According to DFT (r2SCAN), cubic MgZrRhIn (#216) has a density of states within about 0.2 eV of the Fermi energy of 0.504 states/eV per atom, an average Fermi velocity of 3.821 10⁵ m/s, a ħω_p (directional average) of 3.228 eV and a (ρλ)_avg over directions of 17.07 10⁻¹⁶ Ω m². At the hybrid DFT (HSE06) level, orthorhombic Ti3NbC3N (#38) shows a density of states within about 0.2 eV of the Fermi energy of 0.264 states/eV per atom. At the rigid-ion Morse (force field) level, tetragonal BaMgO2 (#129) (remark: without LO-TO splitting) shows an ω_max(Γ) of 614 1/cm. At the AM05 level, cubic LaPdAs (#216) (on the lattice of LaPdSb) shows a computed band-gap energy of 0.28 eV. At the r2SCAN+rVV10 level, hP12-tungsten diboride shows a density of states within about 0.4 eV of the Fermi energy of 0.257 states/eV per atom. At the MN15 level, rhombohedral Ba2BiNbO6 (#148) shows a computed band-gap energy of 4.90 eV. As measured, Ba2BiNbO6 (double perovskite, R-3) has a band gap of 2.8 eV (film, 300 K, UV-vis-NIR absorption). At the hybrid DFT (HSE06) level, Eu2Co4AsP3 (Amm2) shows a computed band-gap energy of 0.00 eV. According to r2SCAN-L, cubic YPdAu4 (#216) has an E_f of -0.45 eV/atom. According to hybrid DFT (HSE06), CaYAuAg (F-43m) has a bulk modulus B_0 of 61 GPa. According to PET-OMAD-S (machine-learned potential), rhombohedral CuGeAsTe (#160) (on the lattice of CuSiAsTe) (remark: without LO-TO splitting) has an ω_max(Γ) of 264 1/cm. According to PET-MAD-S 1.6 (machine-learned potential), rhombohedral barium fluosilicate (#148) has a min. optical phonon freq. at Γ (imag. as negative) of 76.05 1/cm. According to DFT (PBEsol), trigonal GaAl2Sb3 (#156) has a Debye temperature Θ_D from the average sound velocity of 271.1 K.